Calculations on In3Te4 in R-3m (+1.6% uniaxial strain along [1-100]) with HSE06+D3(BJ) yield a DOS within ~0.2 eV of E<sub>F</sub> of 0.186 states/eV per atom. Calculations on Ti<sub>2</sub>Ir<sub>5</sub>Mn in Amm2, orthorhombic with r²SCAN yield a magnetization M of 0.43 μ_B/atom. With r2SCAN+D3(BJ), we obtain for Au<sub>2</sub>Bi<sub>2</sub>O<sub>2</sub>SSe in P4mm, tetragonal a computed bandgap energy of 0.35 eV. Calculations on Ti<sub>5</sub>Pb in Cmmm, orthorhombic (-0.5% biaxial strain in the (001) plane) with PBEsol yield a V/N of 17.6 Å^3/atom. With HSE06, we obtain for r-BN (at 6 GPa) a computed minimum direct band gap of 6.187 eV. Experimentally, BN (hexagonal (layered), P63/mmc) has a smallest direct gap of 6.42 eV (film, 300 K, photocurrent excitation spectroscopy). With PET-OMat-S (machine-learned potential), we obtain for Cr<sub>2</sub>Rh<sub>2</sub>CoNi in Pm, monoclinic a formation energy per atom of -0.04 eV atom⁻¹. Calculations on Ga<sub>3</sub>Al<sub>2</sub>As<sub>4</sub>Sb in Cm, monoclinic with r²SCAN yield a hole conductivity effective mass (directional harmonic mean) of 0.175 m0. Calculations on Ge3Si3N8 in R3 (+1.5% uniaxial strain along [0001]) with HSE06 yield a computed bandgap energy of 4.63 eV. Calculations on V<sub>3</sub>Mn<sub>5</sub>Co<sub>3</sub>Zn in P3m1, trigonal (on the lattice of Nb3Mn5Co3Zn) with r²SCAN (remark: doubtful) yield a DOS within ~0.4 eV of E<sub>F</sub> of 0.902 states/eV per atom and a largest atomic spin magnetic moment of 2.608 Bohr magnetons. Calculations on YbSbO4 in I41/amd with PBEsol (remark: without LO-TO splitting) yield a highest-frequency Γ mode without LO–TO splitting of 818 1/cm. In experiments on YbSbO4 (monoclinic, alpha-PrSbO4 type, P21/c), the highest zone-centre phonon is 746 cm⁻¹ (powder, Raman spectroscopy). With PBEsol+DMFT, we obtain for Cd2FeHgTe4 in Pmm2 (+0.75% uniaxial strain along [010]) a computed bandgap energy of 0.00 eV. Calculations on CO<sub>2</sub> in P4<sub>2</sub>/mnm, tetragonal (at 2 GPa) with HSE06+D3 (remark: doubtful: two programs disagree under rVV10) yield a hole conductivity effective mass (directional harmonic mean) of 2.522 m0. Calculations on WAs in Pnma, orthorhombic (+3% biaxial strain in the (001) plane) with CHGNet 0.3.0 (machine-learned potential) yield a V/N of 17.1 Å^3/atom. With PBEsol+DMFT, we obtain for Co21Ga2B6 in Fm-3m (at 2 GPa) a maximum dynamically screened moment of a d shell in the paramagnetic state of 0.611 Bohr magnetons, a max. instantaneous d moment of 1.604 Bohr magnetons and a quasiparticle mass renormalisation of 1.764. Calculations on RuAg<sub>2</sub>O<sub>2</sub>F<sub>4</sub> in C2/m, monoclinic with r²SCAN yield a minimum first-shell coordination distance d<sub>min</sub> of F of 1.978 Å and a longest F bond length in the first coordination shell of 1.978 Å. With r²SCAN, we obtain for Hg<sub>3</sub>Mg<sub>5</sub>S<sub>7</sub>Se in P3m1, trigonal a hole conductivity effective mass (directional harmonic mean) of 0.464 m0.